How well do first-principles methods describe NaAlSe2 (I4/mcm)?

Lattice constant a. Calculations give 7.643 Å with HSE06 hybrid DFT, 7.54 Å with DFT (PBEsol) and 7.638 Å with r2SCAN meta-GGA. In the lab it is 7.76 Å (diffraction cell quoted from ICSD 44704).

Lattice constant c. Calculations give 6.335 Å with HSE06 hybrid DFT, 6.308 Å with DFT (PBEsol) and 6.338 Å with r2SCAN meta-GGA. In the lab it is 6.16 Å (diffraction cell quoted from ICSD 44704).